{"compound": "orthorhombic RbBaBr3", "space_group": "Pmmn", "method": "DSH", "computed width of the largest electronic gap close to EF [eV]": 7.182, "computed energy gap between occupied and unoccupied states [eV]": 7.182}
{"compound": "orthorhombic perovskite KNbO3", "system": "neutral F interstitial defect, 30-site supercell", "method": "HSE06 hybrid DFT", "computed width of the largest electronic gap close to EF [eV]": 3.521, "computed energy gap between occupied and unoccupied states [eV]": 3.521, "total spin moment per cell [Bohr magnetons]": 1, "maximum site-projected spin moment [Bohr magnetons]": 0.523}
{"compound": "tetragonal SiO2", "space_group": "I41/amd", "method": "HSE06 hybrid DFT", "computed width of the largest electronic gap close to EF [eV]": 7.444, "computed energy gap between occupied and unoccupied states [eV]": 7.444, "experiment": "SiO2 (P3221): optical gap = 9.65 eV (low-loss EELS onset)"}
{"compound": "As2Se3", "space_group": "C2/m", "method": "GW (G₀W₀@r2SCAN)", "computed width of the largest electronic gap close to EF [eV]": 0.974, "computed energy gap between occupied and unoccupied states [eV]": 0.974, "experiment": "As2Se3 (amorphous): optical gap = 1.8 eV (approximate)"}
{"compound": "orthorhombic CdZnSeTe", "space_group": "I212121", "system": "neutral antisite Te on the Zn sublattice, 32-site supercell", "method": "DFT-LDA", "computed width of the largest electronic gap close to EF [eV]": 0.243, "computed energy gap between occupied and unoccupied states [eV]": 0.243}
{"compound": "monoclinic Al6N2P3As", "space_group": "Cm", "system": "Ga substitutional on Al (site 6 of 6), substitution level 1/18", "method": "HSE06 hybrid DFT", "computed width of the largest electronic gap close to EF [eV]": 1.319, "computed energy gap between occupied and unoccupied states [eV]": 1.319}
{"compound": "monoclinic PdGeS3", "space_group": "C2/m", "method": "HISS+SOC", "computed width of the largest electronic gap close to EF [eV]": 2.754, "computed energy gap between occupied and unoccupied states [eV]": 2.754}
{"compound": "cubic RbNiF3", "space_group": "Pm-3m", "method": "DFT (PBEsol)", "computed width of the largest electronic gap close to EF [eV]": 1.260, "computed energy gap between occupied and unoccupied states [eV]": 1.260}
{"compound": "AcZn2PN4", "space_group": "I-42m", "system": "neutral He interstitial, 32-atom cell", "method": "DFT (PBEsol)", "computed width of the largest electronic gap close to EF [eV]": 1.564, "computed energy gap between occupied and unoccupied states [eV]": 1.564}
{"compound": "CN", "space_group": "Pnnm", "system": "B substituting for N, 1 in 16", "method": "GW (G₀W₀@PBEsol)", "remark": "doubtful", "computed width of the largest electronic gap close to EF [eV]": 2.682}
{"compound": "monoclinic In3AlN4", "space_group": "Pc", "system": "neutral N-site vacancy (site 3 of 4), 32-site supercell", "method": "HSE06 hybrid DFT", "computed width of the largest electronic gap close to EF [eV]": 2.208, "computed energy gap between occupied and unoccupied states [eV]": 0.000}
{"compound": "Mg2Cd3ZnTe6", "space_group": "P-4m2", "system": "neutral Mg vacancy, 24-atom cell", "method": "DD-RSH-CAM", "remark": "doubtful: the moment doesn't fit the electron count, so bands are partly filled on this k-mesh", "computed width of the largest electronic gap close to EF [eV]": 1.591, "computed energy gap between occupied and unoccupied states [eV]": 0.000, "total spin moment per cell [Bohr magnetons]": 1.25, "maximum site-projected spin moment [Bohr magnetons]": 0.223}
{"compound": "rhombohedral BaGe7P12", "space_group": "R-3", "system": "Pb substitutional on Ge (6-fold site), doped with 7.14% lead", "method": "HISS", "computed width of the largest electronic gap close to EF [eV]": 1.572, "computed energy gap between occupied and unoccupied states [eV]": 1.572, "experiment": "undoped BaGe7P12 (R-3): band gap = 1.6 eV (powder, diffuse reflectance)"}
{"compound": "chalcopyrite AgInSe2", "space_group": "I-42d", "system": "Ir substitutional on Ag, substitution level 1/8", "method": "HSE06 hybrid DFT", "remark": "doubtful: the moment doesn't fit the electron count, so bands are partly filled on this k-mesh", "computed width of the largest electronic gap close to EF [eV]": 0.275, "computed energy gap between occupied and unoccupied states [eV]": 0.000, "total spin moment per cell [Bohr magnetons]": 2.25, "maximum site-projected spin moment [Bohr magnetons]": 1.396, "experiment": "undoped AgInSe2 (chalcopyrite, I-42d): band gap = 1.2 eV (direct)"}
{"compound": "monoclinic Sn3Ge4Si5", "space_group": "Pm", "method": "HSE06 hybrid DFT", "computed width of the largest electronic gap close to EF [eV]": 0.392, "computed energy gap between occupied and unoccupied states [eV]": 0.392}
{"compound": "orthorhombic Mg3V2O8", "space_group": "Cmce", "system": "In substitutional on Mg (site 2 of 2), substitution level 1/6", "method": "r2SCAN+D3(BJ)", "computed width of the largest electronic gap close to EF [eV]": 3.250, "computed energy gap between occupied and unoccupied states [eV]": 0.000, "experiment": "undoped Mg3V2O8 (Cmce): optical gap = 3.85 eV (fundamental absorption boundary, optical absorption)"}